First-principles data

| formula | symmetry | system | functional | remark | result | observed |
|---|---|---|---|---|---|---|
| MgCdHgSe3 | P3m1, trigonal | - | PET-OMat-S (machine-learned potential) | - | shear modulus (Hill average) 14.87 GPa; Young's modulus (Hill average) 40.06 GPa; elastic constant C11 68.52 GPa; elastic constant C12 34.18 GPa; elastic constant C13 29.27 GPa; elastic constant C33 70.47 GPa | - |
| MgZn2O3 | P-3m1, trigonal | at 6 gigapascals | PBE+D4 | - | lowest optical phonon at the zone centre (negative if imaginary) 124.0 cm⁻¹; mean electronic relative permittivity 4.415 | - |
| Li2NiW2O8 | P-1, triclinic | - | PBE+U | - | volume 10.8 Å³ per atom | volume 10.34 Å³/atom (diffraction) |
| Au2HfS3 | Cc, monoclinic | - | PET-OMat-S (machine-learned potential) | - | formation energy -0.68 eV per atom | - |
| AlSi2TaO8 | I-4m2, tetragonal | with the lattice vectors of ScSi2TaO8 | DFT (PBE) | - | electron effective mass 1.41 electron masses | - |
| ZrTi2N3 | P-3m1, trigonal | - | DFT (r2SCAN) | - | volume 10.3 Å³ per atom | - |
| lithium peroxide | P42/mmc, tetragonal | - | MACE-MPA-0 (machine-learned potential) | without LO-TO splitting | highest zone-center phonon 620 cm⁻¹ | LiO (P63/mmc): highest zone-centre phonon 790 cm⁻¹ (powder, Raman) |
| NbW2ReSe8 | P3m1 | - | PBE+D3(BJ) | - | lattice constant a 3.327 Å; lattice constant c 25.08 Å; density 8.830 g/cm³; mean distance to the nearest neighbour 2.544 Å; shortest distance from Re to its first shell of neighbours 2.507 Å; longest distance from Re to its first shell of neighbours 2.525 Å | - |
| CdHgZn2Te4 | Cm, monoclinic | - | PW91 | - | electron effective mass 0.04 electron masses | - |
| Sc2InGaO6 | P-3m1 | +1% biaxial strain in the (0001) plane | SevenNet-0 (machine-learned potential) | - | energy relative to the unstrained cell 2.899 meV/atom; mean in-plane stress, positive in tension 3.616 GPa | - |
| HfZr2O6 | Immm | at 3 GPa | DFT (PBEsol) | - | lattice constant a 3.559 Å; lattice constant b 5.033 Å; lattice constant c 10.68 Å; density 7.937 g/cm³; mean distance to the nearest neighbour 2.172 Å; shortest distance from Zr to its first shell of neighbours 2.183 Å | - |
| cadmium iodide | P42/nmc, tetragonal | - | PBEsol+D3(BJ) | - | hole mass (harmonic mean over directions) 0.524 m_e | - |